{"compound": "CuLi5O4", "space_group": "#12", "method": "GW (G₀W₀@HSE06)", "calculated E_g [eV]": 4.3}
{"compound": "AlZrHf2", "space_group": "#123", "method": "r²SCAN", "formation enthalpy [eV/atom]": -0.3}
{"compound": "CuAsS", "space_group": "Pmn21", "method": "BEEF-vdW", "formation enthalpy [eV/atom]": -0.1, "experiment": "CuAsS (Pnma): formation enthalpy = -64.11 kJ/mol (298 K, EMF with Cu+ solid electrolyte)"}
{"compound": "In4ZnSb4S", "space_group": "#160", "method": "PBEsol", "cell volume per atom [Å³/atom]": 32}
{"compound": "CdPt2Y2", "space_group": "#12", "method": "mTASK", "average DOS within approximately ±0.4 eV of the Fermi level [states/eV per atom]": 0.497}
{"compound": "Ni2CoMn3", "space_group": "#47", "method": "MEAM (force field)", "remark": "not the ground state; without LO-TO splitting", "highest optical phonon frequency at Γ [1/cm]": 261}
{"compound": "ScMoSnN", "space_group": "P-3m1", "method": "PET-OMAD-S (machine-learned potential)", "lowest optical phonon frequency at Γ (imaginary shown as negative) [1/cm]": 66.18}
{"compound": "PtCa6O8", "space_group": "#225", "method": "r²SCAN", "cell volume per atom [Å³/atom]": 14}
{"compound": "PtRh2LaB", "space_group": "#123", "method": "PBEsol", "formation enthalpy [eV/atom]": -0.7}
{"compound": "Ru3As7P5", "space_group": "#1", "method": "HSE06", "cell volume per atom [Å³/atom]": 17}
{"compound": "InPd2Mg3", "space_group": "#123", "method": "PBEsol", "stiffness matrix element C33 [GPa]": 65.90, "stiffness matrix element C44 [GPa]": 38.41, "polarization-averaged intraband plasma energy [eV]": 6.926, "bare in-plane plasma frequency ω_p,ab [eV]": 6.855, "intraband plasma frequency ω_p (E ∥ c) [eV]": 7.067, "orientation-averaged ρλ product [10⁻¹⁶ Ω m²]": 10.79}
{"compound": "SrNiF6", "space_group": "R-3m", "system": "at 16 GPa", "method": "HSE06", "a [Å]": 6.743, "cell parameter along the c axis [Å]": 6.377, "crystal density [g cm⁻³]": 5.165, "average nearest-neighbor distance ⟨d_NN⟩ [Å]": 1.831, "minimum first-shell coordination distance d_min of Ni [Å]": 1.735, "maximum first-shell bond length around nickel [Å]": 1.735, "experiment": "SrNiF6 (R-3m) at ambient pressure: a = 7.074, c = 6.656 Å (diffraction)"}
{"compound": "AgYSrS2Se", "space_group": "#63", "method": "r2SCAN+rVV10+SOC", "formation enthalpy [eV/atom]": -1.9}
{"compound": "Fe2SrO6", "space_group": "#162", "method": "OFR2", "remark": "not the ground state", "directionally averaged hole effective mass (harmonic mean) [m0]": 3.646, "largest local magnetic moment (spin contribution) [μB]": 2.228}
{"compound": "iron(III) tantalate", "space_group": "#119", "system": "-3.6% biaxial strain in the (001) plane, other dimensions held", "method": "PBEsol", "remark": "doubtful: the result may have an error that comes from the set-up or the analysis", "largest local magnetic moment (spin contribution) [μB]": 3.410, "experiment": "unstrained FeTaO4 (P42/mnm): ordered moment = 2.96 μB (for Fe, 77 K)"}
{"compound": "PdNb", "space_group": "#123", "method": "mBEEF", "cell volume per atom [Å³/atom]": 16}
{"compound": "SrLiAs", "space_group": "P-6m2", "method": "r2SCAN+SOC", "formation enthalpy [eV/atom]": -1.1}
{"compound": "D019 GaFe3", "system": "+1.6% uniaxial strain along [0001]", "method": "HSE06", "remark": "doubtful", "cell volume per atom [Å³/atom]": 13, "experiment": "unstrained GaFe3 (Pm-3m): volume = 12.67 Å³/atom (diffraction)"}
{"compound": "Ni4CaAsP2", "space_group": "#123", "method": "r2SCAN+rVV10", "cell volume per atom [Å³/atom]": 14}
{"compound": "LiMgN", "space_group": "F-43m", "method": "PBEsol", "crystal density [g cm⁻³]": 2.456, "average nearest-neighbor distance ⟨d_NN⟩ [Å]": 2.150, "a [Å]": 4.965, "average nearest-neighbor distance at the 8-coordinate N site [Å]": 2.150, "experiment": "a = 4.97 Å (filled zincblende); LiMgN (antifluorite type): density = 2.41 g/cm³"}
{"compound": "Au3VNb3", "space_group": "#187", "method": "LDA", "remark": "not the ground state", "total magnetic moment per atom [Bohr magnetons per atom]": 0.2}
{"compound": "ZnPdNiIn", "space_group": "F-43m", "method": "SevenNet-l3i5 (machine-learned potential)", "formation enthalpy [eV/atom]": -0.3}
{"compound": "In2BaTeSe3", "space_group": "#5", "method": "r²SCAN", "remark": "doubtful", "directionally averaged hole effective mass (harmonic mean) [m0]": 0.936}
{"compound": "Al3In2As3P2", "space_group": "#44", "method": "CHGNet 0.3.0 (machine-learned potential)", "cell volume per atom [Å³/atom]": 25}